With HSE06, we obtain for IrAsS (space group Pca21) a calculated lowest direct bandgap of 3.07 eV and a bandgap calculated with spin–orbit coupling (SOC) of 2.19 eV.
Calculations on cubic Ba2YAsO6 (space group Fm-3m) (temperature: 300) with Boltzmann equation in PET-MAD, on a structure that the potential relaxed and DFT didn't yield an average κL at 300 K (MLIP, BTE) of 10.51 W/(m·K), a κL along the highest-κL direction (BTE, MLIP, 300 K) of 10.51 W/(m·K), a κL along the lowest-κ direction at 300 K (MLIP, BTE) of 10.51 W/(m·K), a ratio of κL along the most conductive direction to that along the least conductive at 300 K (Boltzmann transport, ML interatomic potential) of 1.00, an average isotopically pure lattice thermal conductivity at 300 K (BTE, machine-learning potential) of 10.59 W/(m·K) and a mean relative phonon linewidth at 300 K (BTE, machine-learning potential) of 1.15 %.
With r2SCAN+rVV10, we obtain for monoclinic NiPtP4 (space group P21/c) a net magnetization of 0.0 μB/atom.
With HSEsol, we obtain for orthorhombic LaZn3As3 (space group Pnma) a formation energy from the elements of -0.7 eV per atom.
With HSE06, we obtain for HfGeTe4 (space group Cm) a calculated band gap Eg of 1.0 eV. Experimentally, HfGeTe4 (Cmc21) has a band gap of 0.6 eV (UV-vis-NIR absorption).
With r2SCAN, we obtain for rhombohedral NiB12 (space group R-3m) a bulk modulus of 198 GPa.
With r2SCAN, we obtain for CaC (space group Immm) an average volume per atom of 17 Å³/atom.
With PBEsol, we obtain for tetragonal Ta3Ru2 (space group P4/m) an average volume per atom of 16 Å³/atom.
Calculations on LiInP (space group P63/mmc) with ensemble Monte Carlo (on r2SCAN's valleys corrected by HSE06) (remark: with couplings borrowed from higher states) yield a percentage fall in electron velocity from its maximum on doubling the field of 1 %, an electron vd,max of 0.56 10⁷ cm/s, an electric field to reach 90% of the maximum electron drift velocity of 53 kV/cm, a Monte Carlo electron mobility along the field of 240 cm2/V·s, an average energy per electron in an electric field of 100 kV/cm of 0.090 eV and an average electron velocity over the first 50 nm at 100 kV/cm of 0.53 10⁷ cm/s.
With r2SCAN, we obtain for cubic LiInS2 (space group Fd-3m) a calculated band gap Eg of 2.2 eV. In experiments on LiInS2 (Pna21), the band gap is 3.59 eV (298 K).
With HSE06+D3, we obtain for orthorhombic CuNb2HSe2S2 (space group Pmma) a formation energy from the elements of -0.9 eV per atom.
Calculations on orthorhombic Sr2Bi2O7 (space group Imma) with r2SCAN yield a ρ_calc of 7.03 g/cm3, an energy relative to competing phases of -58 meV atom⁻¹ and an energy of cohesion of 4.42 eV per atom.
With r2SCAN+rVV10, we obtain for orthorhombic La5YO6Te3 (space group Imm2) a ρ_calc of 6.47 g/cm3, an energy relative to competing phases of 9 meV atom⁻¹ and an energy of cohesion of 6.66 eV per atom.
Calculations on Cs3NdSb2O6 (space group P-3m1) with PBEsol, with the gap widened to HSE06's (remark: 4f levels left out) yield an electronic part of the relative permittivity after widening the bandgap to that of HSE06 of 3.4 and a static relative permittivity εr with the bandgap opened to match HSE06 of 10.7.
Calculations on rhombohedral Ag2CoFeO4 (space group R-3m) (gap: HSE06, wavelength: 193, thickness: 500) with r2SCAN+U with independent particles and HSE06's gap, where absorption reaches 1 per μm (remark: by direct transitions alone, 0.28 eV above the indirect gap) yield an optical absorption edge taken at α = 1 μm⁻¹ of 2.78 eV.
Calculations on Rb2FeGeO4 (space group I-4) with HSE06 yield a strongest IR-active phonon frequency from the HSE06 hybrid functional of 708 cm^-1, an IR intensity of the strongest mode (HSE06) of 1419 km/mol per formula unit, a volume-normalised total infrared band strength at the HSE06 level of 31.33 km/mol per Å³, a relative contribution of the most intense peak to the total infrared intensity at the HSE06 level of 34 % and a frequency of the highest optical mode at Γ calculated with the HSE06 hybrid functional, neglecting LO–TO splitting of 790 cm^-1.
With r2SCAN, we obtain for hexagonal Y3N2Cl (space group P63/mmc) a bulk modulus of 104 GPa.
Calculations on LaNpO4 (space group R-3m) with r2SCAN+U yield a formation energy from the elements of -3.6 eV per atom.
Calculations on orthorhombic ScZr2Pd (space group Cmcm) with r2SCAN yield a shear modulus of 37 GPa and a modulus of elasticity of 98 GPa.
With r2SCAN, from the Fermi surface, we obtain for epsilon-NbN (space group P63/mmc) a direction-averaged plasma frequency of 4.21 eV. As measured, NbN (Fm-3m) has a plasma energy of 9.15 eV (film, Drude-Lorentz fit to a published dielectric function).
Calculations on wurtzite MgSe (space group P63mc) (temperature: 300) with r2SCAN+rVV10 yield a κL along c at 300 K (r2SCAN-BTE) of 26.20 W/(m·K).
With r2SCAN+rVV10, we obtain for NaGaBiSb3 (space group Pnma) a bulk modulus of 27 GPa.
With r2SCAN+U, we obtain for orthorhombic AgNiVO4 (space group Pnma) a bulk modulus of 120 GPa.
With r2SCAN+rVV10 with the gap of HSE06, with independent particles, we obtain for tetragonal LiAgIn2Te4 (space group I-4) a thin-film extinction coefficient (k) at λ = 248 nm of 1.86 and an optical constant n of the film at a wavelength of 248 nm of 2.63.